Simulation summary

compound  symmetry  case  measured  theory  remark  result
Ni5Ag2Sn  I4/mmm  -  -  SevenNet-0 (machine-learned potential)  -  V/N 13.6 Å³/atom
Fe2Co2Al3Si  P4/mmm  P4/mmm order with 25% unlike pairs  -  PET-OMat-S (machine-learned potential)  -  E_form -0.51 eV/atom
Co5Al2In  Cmmm  -  -  r2SCAN  -  D(E) averaged from about 0.2 eV below to about 0.2 eV above EF 0.347 states/eV per atom; spin polarization near the Fermi level 7.44 %; maximum atom-resolved spin moment 2.156 μ_B
NbRuCoIr  F-43m  -  -  PBEsol  -  net spin moment 0.27 μB/atom
Rh2CuGe  Fm-3m  -  -  vdW-DF3-opt2  -  D(E) averaged from about 0.2 eV below to about 0.2 eV above EF 0.395 states/eV per atom; average electron speed at the Fermi level 5.144 10⁵ m/s; G_Hill 71.77 GPa; VRH Young's modulus 194.0 GPa; elastic modulus C11 289.9 GPa; elastic modulus C12 181.5 GPa
GaAl2B2As5  R3m  -  -  SCAN  -  mh* (harmonic average over directions) 0.194 m0
CsSnPBr6  P312  -  -  HSE06  -  V/N 41.1 Å³/atom
Y2CoCu  P4/mmm  -  -  HSE06  not the ground state; doubtful  V/N 21.1 Å³/atom
BaSi4O9  P-6c2  -  -  rigid-ion Morse (force field)  -  bulk modulus B0 126 GPa
Ni3Au2AgBi2  Amm2  -  -  OFR2  doubtful: it includes the strain energy of another functional's geometry  E_form 0.24 eV/atom
La2Zr2O7 pyrochlore  -  +2.4% biaxial strain in the (111) plane, other dimensions held  -  HSE06  -  ⟨dNN⟩ 2.184 angstrom; shortest La–neighbor distance in the first coordination shell 2.350 angstrom; distance from La to its farthest first-shell neighbor 2.713 angstrom
Fe4CoCu3B4  Amm2  -  -  PBEsol  -  E_form -0.15 eV/atom
famatinite (Cu3SbS4)  -  -  volume 19.49 Å³/atom (diffraction)  PET-OMAD-S (machine-learned potential)  -  V/N 18.9 Å³/atom
ZrSnS2Te2  P-3m1  -  -  BEEF-vdW  -  E_form -0.78 eV/atom
Ga2Al5P7  R3m  -  -  PBEsol  -  E_form -0.52 eV/atom
MgMoN2  P63/mmc  +1.5% biaxial strain in the (0001) plane  -  optB88-vdW  -  calculated direct gap Eg,dir 1.621 eV